Simulation summary

crystal & symmetry & method & ΔH$_f$ [eV per atom] & lab value \\
\hline
orthorhombic AuLiSe & Cmme & r2SCAN+rVV10 & -0.7 & - \\
orthorhombic Nb$_5$Zr$_3$Se & Cmcm & r²SCAN & -0.3 & - \\
trigonal CuYTe$_2$ & P3m1 & HSE06 & -1.1 & - \\
tetragonal K$_2$Rb$_2$I & P4/mmm & r2SCAN+rVV10 & -0.7 & - \\
Nb2O4BrF & Cm & r2SCAN+D4 & -2.7 & - \\
monoclinic CuYP$_2$ & P2$_1$/m & r²SCAN & -1.0 & - \\
K3MoH9 & P63/mmc & r2SCAN+rVV10 & -0.3 & - \\
NaNbBr2Cl6 & P-1 & optB86b-vdW & -1.3 & - \\
LiPt2Zn & I4/mmm & r²SCAN & -0.6 & - \\
tetragonal SnNi$_6$Se$_2$ & I$\bar{4}$m2 & r2SCAN+rVV10 & -0.2 & - \\
trigonal AlCaTeBr$_3$ & P3m1 & r2SCAN+D3 & -1.6 & - \\
ThOS & P4/nmm & r²SCAN & -3.4 & - \\
tetragonal Ga$_2$CsF$_7$ & P4/mmm & r²SCAN & -3.0 & - \\
B2 ZnLa & - & r²SCAN & -0.3 & formation enthalpy -59.99 kJ/mol (powder, 298 K, solution calorimetry in liquid tin) \\
monoclinic Cd$_2$PCl$_2$ & P2$_1$/c & r2SCAN+rVV10 & -0.9 & - \\
monoclinic BiPb$_2$TlTe$_4$ & C2/m & r2SCAN+rVV10 & -0.4 & - \\